DFT results

ordered Hf0.5Ti0.5O2 (space group P212121, No. 19) was studied in PBEsol, where its volume equals 11.8 Å³/atom.
Within PBEsol, Fe14AlGe (space group Cmmm) is found to have a volume of 11.1 Å³/atom.
cinnabar-type HgSe (space group P3221, No. 154) was studied in rev-vdW-DF2, where its volume equals 26.5 Å³/atom. Measurements on HgSe (F-43m) find a volume of 27.98 Å³/atom (diffraction).
Mg2HgZnSe3S (space group Cm) (at 1.5 GPa) was studied in PBEsol, where its volume equals 24.2 Å³/atom.
Within r2SCAN, NiSrBr6 (space group R-3, No. 148) is found to have a volume of 29.2 Å³/atom.
Within PET-OMat-S (machine-learned potential), CuLi8 (space group I4/mmm, No. 139) (under biaxial strain of -2% in the (100) plane) is found to have a volume of 17.1 Å³/atom.
MnAl4 (space group I4/m) was studied in r2SCAN (remark: doubtful), where its volume equals 14.7 Å³/atom.
C5H5FIN (space group P21/m, No. 11) (under 1.5 GPa pressure) was studied in HSE06+D3, where its volume equals 12.3 Å³/atom.
PtLi8 (space group I4/mmm) was studied in r2SCAN (remark: doubtful), where its volume equals 16.9 Å³/atom.
CdCoSc3 (space group P63/mmc, No. 194) was studied in PBEsol, where its volume equals 20.3 Å³/atom.
Zn2RhAl3 (space group R-3m) (at 10 GPa) was studied in r2SCAN+SOC, where its volume equals 14.2 Å³/atom.
face-centered cubic Zr was studied in rev-vdW-DF2, where its volume equals 22.9 Å³/atom. Experiment gives Zr (Im-3m) a volume of 23.72 Å³/atom (diffraction).